DFT results

Within r2SCAN+rVV10, trigonal Bi3Te2Se in P-3m1 is found to have an elongation of the equilibrium shape of 1, a flatness of the equilibrium shape of 3.13, a share of the equilibrium shape on its main form of face of 61 %, a mean surface energy of the equilibrium shape of 0.30 J/m², a formation energy of a 5 nm particle of -0.183 eV per atom and a sphericity of the equilibrium shape of 0.73.
orthorhombic Ni5ZrO4(BO3)2 in Pnma was studied in r2SCAN+U, at 300 K, where its density-of-states mass of the electrons equals 10.18 mₑ and its density-of-states mass of the holes equals 4.68 mₑ.
Within r2SCAN+rVV10, tetragonal ZrCd7Zn8Sn16Sb32 in P-4 is found to have a formation energy of -0.05 eV/atom.
Within DFT-r2SCAN, trigonal V18Mo18C17O in P3m1 (spin-restricted) is found to have a volume of 11.6 Å³/atom.
FeSbO4 in I41md was studied in r2SCAN+U, where its magnetic moment equals 0.00 μB/atom.
orthorhombic CsNdCdTe3 in Cmcm was studied in r2SCAN+rVV10, where its volume equals 38.5 Å³/atom. In experiments on it, the volume is 38.20 Å³/atom (293 K, diffraction).
Within DFT-HSE06, Cu2ZnSiTe4 in I-4 (no spin) is found to have a volume of 26.9 Å³/atom.
Within DFT-HSE06, Zn2TeSe in I-42d is found to have a computed band gap of 2.29 eV. Experimentally, ZnSe0.5Te0.5 (alloy, F-43m) has a band gap of 2.3 eV.
Within r2SCAN+U+rVV10, rhombohedral CaNi4O8 in R-3m is found to have a shear modulus of 60 GPa and a Young's modulus of 153 GPa.
Within DFT-r2SCAN, scheelite-type scandium vanadate is found to have an electronic permittivity of 5.53, a lowest optical vibration at Γ of 185 cm⁻¹ and a highest vibration at Γ, with the longitudinal shift of 914 cm⁻¹.
hexagonal Pt2Zn3Sn2 in P6_3/mmc was studied in DFT-r2SCAN, where its magnetic moment equals 0.00 μB/atom.
monoclinic Bi2O5 in C2/c (spin-restricted) was studied in DFT-r2SCAN, where its density equals 8.77 g/cm³, its cohesive energy equals 3.42 eV/atom and its states at Fermi level equals 0.038 per eV per atom.
orthorhombic scandium molybdate was studied in DFT-r2SCAN, where its bulk modulus equals 33 GPa.
the monoclinic Ga7BN8 (001) surface in Cm was studied in DFT-r2SCAN, where its surface energy equals 1.56 J/m2.
Within DFT-r2SCAN, orthorhombic NbSiO4 in Pnma is found to have a magnetic moment of 0.00 μB/atom.
Within DFT-r2SCAN, tetragonal Ba24NiSn7O40 in I-4 is found to have a density of 5.90 g/cm³, an energy above competing phases of 91 meV/atom, a cohesive energy of 5.15 eV/atom and a states at Fermi level of 0.19 per eV per atom.
orthorhombic Th3Tl5 in Cmcm was studied in DFT-r2SCAN, where its magnetic moment equals 0.00 μB/atom.
Within DFT-r2SCAN, rhombohedral TiHCl in R-3m is found to have a magnetic moment of 0.00 μB/atom.
monoclinic CaTm2Te4 in P2/m was studied in r2SCANh (remark: 4f levels left out), where its computed least direct gap equals 1.42 eV and its computed band gap with spin-orbit coupling equals 1.12 eV.
Within G₀W₀@r2SCAN, rhombohedral CaZrN2 in R-3m (start: r²SCAN) is found to have a least direct gap by G0W0 from r2SCAN of 2.18 eV and an excess of the least direct gap over the band gap by G0W0 from r2SCAN of 0.69 eV.
Within DFT-r2SCAN, rhombohedral RhBO3 in R-3c is found to have a shear modulus of 118 GPa and a Young's modulus of 303 GPa.
Within DFT-r2SCAN, the (201) surface of PrPt2Zn4 in P42/mnm is found to have a surface energy of 1.27 J/m2.
Within DFT-r2SCAN, monoclinic Pd6Au2Al in C2/m is found to have a formation energy of -0.34 eV/atom.
orthorhombic BaNd2CoO5 in Immm was studied in DFT-HSE06 (remark: 4f moments left out), where its magnetic moment equals 0.00 μB/atom.